DFT results

Q: What does DFT-HSE06 give for rock salt TiO?
A: The calculated bandgap is 0.00 eV.

Task: estimate the DFT-r2SCAN result for ordered BaZn₀.₇₅Cd₀.₂₅OS in Cm (remark: doubtful: it includes the strain energy of another functional's geometry).
Answer: E_f -1.98 eV/atom

Task: estimate the DFT-HSE06 result for the InBa₂O₃Br (100) surface in P4/nmm (4.2 Å slab).
Answer: mean NN distance 2.399 Å, vertical distance between the film's topmost and bottommost nuclei 3.550 Å and minimum distance between any two atoms 2.051 Å

Task: estimate the BEEF-vdW result for the Cu₂AgPt (112̄0) surface in R3̄m (5.4 Å slab).
Answer: vacuum work function 4.78 eV

Q: What does MS2 give for a Bi atom occupying a Nb lattice site (Bi_Nb) (next to 3 C) in Al₂Nb₄CN in P3̄m1 (1 of 16 replaced)?
A: The DOS within ~0.4 eV of E_F is 0.412 states/eV per atom.

Q: What does DFT-r2SCAN give for the InScYN₃ (100) surface in P4/nmm (6.6 Å slab)?
A: The surface energy γ is 2.04 J/m^2.

Task: estimate the GFN1-xTB (tight binding) result for substitutional Te (Te_Ge) (site 2 of 2) in 4H-Ge (1 of 72 replaced).
Answer: calculated gap between the highest occupied and lowest unoccupied levels 0.000 eV

Q: What does DFT-HSE06 give for a neutral missing P atom (v_P) (next to 4 Ga) in ordered In₀.₄Ga₀.₆P in I4̄m2 (30-site supercell)?
A: The calculated widest gap in the density of states around E_F is 1.008 eV and the calculated gap between the highest occupied and lowest unoccupied levels is 0.000 eV.
Measurements on In0.4Ga0.6P (alloy, F-43m) find a band gap of 1.85 eV (approximate; 30-35 nm film made by In ion implantation of GaP(111) and annealing).

Q: What does BLYP give for W₂As₃ in C2/m?
A: The DOS within ~0.4 eV of E_F is 0.382 states/eV per atom.

Task: estimate the BEEF-vdW result for a Pt atom occupying a Cu lattice site (Pt_Cu) in InCuAgSc in F4̄3m (1 of 8 replaced).
Answer: DOS within ~0.4 eV of E_F 0.413 states/eV per atom

Task: estimate the DFT-r2SCAN result for PdNaKS₂ in Cmc2₁.
Answer: average volume per atom 22.3 Å3/atom

Task: estimate the DFT-PBEsol result for the Heusler InCu₂Y (110) surface in Fm3̄m (9.2 Å slab).
Answer: surface energy γ 1.39 J/m^2

Task: estimate the DFT (LDA) result for the SnCs₂Br₄I₂ (101) surface in I4/mmm (12.8 Å slab).
Answer: E_vac − E_CBM 5.00 eV

Q: What does SevenNet-0 (machine-learned potential) give for InZn₂La₄ in R3̄m?
A: The Hill shear modulus is 9.09 GPa, the E_Hill is 25.09 GPa, the stiffness matrix element C11 is 49.60 GPa, the stiffness matrix element C12 is 33.45 GPa, the stiffness matrix element C13 is 24.43 GPa and the stiffness matrix element C33 is 48.89 GPa.

Q: What does DFT (LDA) give for the ZnNi₂Co (100) surface in I4/mmm (3.5 Å slab) (remark: doubtful: it includes the strain energy of another functional's geometry)?
A: The surface energy γ is 2.72 J/m^2.

Task: estimate the DFT-HSE06 result for the ZnAuRh₂Ba₄ (112̄0) surface in P6̄m2 (6.8 Å slab).
Answer: vacuum work function 2.50 eV

Q: What does DFT-HSE06 give for the Si₂CGe (110) surface in Fmm2 (8.1 Å slab)?
A: The calculated lowest direct bandgap is 0.296 eV.

Q: What does DFT-HSE06 give for a neutral La vacancy (15-fold site) in Mg3La4 in P2/m (28-atom cell, Mg-rich) (remark: doubtful: it includes the strain energy of another functional's geometry)?
A: The defect formation energy is 1.36 eV.

Q: What does TM give for ZrVTe4 in P2/m (remark: doubtful)?
A: The DOS within ~0.2 eV of E_F is 0.463 states/eV per atom.

Task: estimate the DFT-r2SCAN result for the Pd₄WV (110) surface in P4/mmm (3.9 Å slab) (remark: doubtful).
Answer: DOS within ~0.2 eV of E_F 0.915 states/eV per atom

Q: What does r2SCAN+SOC give for Ag₂PtY in I4/mmm?
A: The average volume per atom is 18.8 Å3/atom.

Q: What does HISS give for the ordered Hf₀.₈Zr₀.₂C (001) surface in I4/m (9.2 Å slab)?
A: The calculated bandgap is 0.00 eV.

Task: estimate the DFT-PBEsol result for perovskite ScNdO₃.
Answer: maximum local spin moment 2.861 μB
Measurements on it find an ordered moment of 2.07 μB (for Nd, 0.5 K, powder neutron diffraction).

Task: estimate the DFT-PBEsol result for a neutral missing Ac atom (v_Ac) in Ac₂SH₄ in R3̄m (49-site supercell).
Answer: average displacement of first-nearest-neighbor atoms away from the defect site 0.284 Å and max. displacement of host atoms 1.431 Å